First-principles data

## GaBP2 (P-4m2, No. 115)
PET-OMAD-S (machine-learned potential) results
formation energy: -0.2 eV/atom

## B2 TiCu (Pm-3m)
optB86b-vdW results
remark: doubtful: a missing or small moment may come from starting with too little spin, or none
density of states within about 0.2 eV of the Fermi level: 1.877 states/eV per atom
mean Fermi velocity: 1.971 10⁵ m/s

## MgBe3Se3Te (Pmm2, No. 25)
DFT-PBEsol results
volume: 20 Å³/atom

## ScAgGa (Amm2, No. 38)
DFT-HSE06 results
density of states within about 0.4 eV of the Fermi level: 0.494 states/eV per atom

## Ba4PI4Br (C2/m)
DFT-r2SCAN results
remark: doubtful: the cell and its end members may not have kept one structure
energy of mixing from Ba4PI5 and Ba4PBr5 in the C2/m structure: 11.22 meV/atom

## Ag6As2O6SeS (R3, No. 146)
DFT-r2SCAN results
remark: without LO-TO splitting
highest zone-center phonon: 1043 cm-1

## CaCuZn2 (R3m, No. 160)
DFT-PBEsol results
remark: without LO-TO splitting
highest zone-center phonon: 226 cm-1

## CuAgSn (P4/nmm, No. 129), constrained to the CuInSn lattice
DFT-HSE06 results
density of states within about 0.2 eV of the Fermi level: 0.345 states/eV per atom

## ZrRhNiIn (F-43m, No. 216)
r²SCAN+rVV10 results
volume: 16 Å³/atom

## Y2ZnSi (Amm2, No. 38), constrained to the Y2ZnAl lattice
DFT-HSE06 results
computed band gap: 0.0 eV

## TiHfNiAu (P4mm, No. 99)
SevenNet-l3i5 (machine-learned potential) results
volume: 17 Å³/atom

## SrHgAsI (R-3m)
rVV10 results
elastic constant C44: 6.12 GPa
Poisson's ratio (Hill average): 0.320

## Al6AsSb5 (Pmm2)
DFT-r2SCAN results
hole mass (harmonic mean over directions): 0.295 m_e

## HfMoS3Te (P3m1, No. 156), under biaxial strain of -0.8% in the (0001) plane
r²SCAN+rVV10 results
lowest optical phonon at the zone centre (negative if imaginary): 23.19 cm⁻¹

## NaTlAg2Te2 (P-3m1, No. 164), constrained to the NaTlAu2Te2 lattice
WC results
computed band gap: 0.2 eV

## Zr6AlC (R-3)
r²SCAN+D3(BJ) results
formation energy: -0.3 eV/atom

## CrB-type NiB
DFT-r2SCAN results
lattice constant a: 2.918 Å
lattice constant b: 7.307 Å
lattice constant c: 2.963 Å
density: 7.307 g/cm³
mean distance to the nearest neighbour: 1.934 Å
shortest distance from Ni to another atom: 2.084 Å
observed: a = 2.925, b = 7.396, c = 2.966 Å (diffraction, on the paper's own axes), density = 7.13 g/cm³ (CrB type)

## AlSe (Fm-3m, No. 225)
OFR2 results
formation energy: -0.5 eV/atom

## Na2InLaIBr5 (P1, No. 1)
PET-MAD-S 1.6 (machine-learned potential) results
shear modulus (Hill average): 5.24 GPa
Young's modulus (Hill average): 14.12 GPa
Poisson's ratio (Hill average): 0.347
longitudinal speed of sound in a polycrystal: 2.420 km/s
transverse speed of sound in a polycrystal: 1.173 km/s
elastic Debye temperature: 118.8 K

## HfTiSi (Ima2, No. 46)
PBEsol+DMFT results
largest lasting moment of a d shell in the paramagnet: 0.108 μB
largest instantaneous moment of a d shell: 1.623 μB
mass enhancement of the quasiparticles: 1.101

## Fe2Pd5Pt (I4/mmm, No. 139)
DFT-PBEsol results
density of states within about 0.4 eV of the Fermi level: 1.037 states/eV per atom
spin polarisation near the Fermi level: -47.54 %
shear modulus (Hill average): 80.59 GPa
Young's modulus (Hill average): 214.3 GPa
highest zone-centre vibration of the computed cell: 261.3 cm⁻¹
largest spin moment on one atom: 3.300 μB

## LaYCuZn (F-43m, No. 216)
DFT-HSE06 results
computed band gap: 0.0 eV

## Bi2SO6 (Ccce)
DFT-r2SCAN results
formation energy: -1.4 eV/atom

## Cs4SeS5 (Cm)
PET-MAD-S 1.6 (machine-learned potential) results
bulk modulus: 14 GPa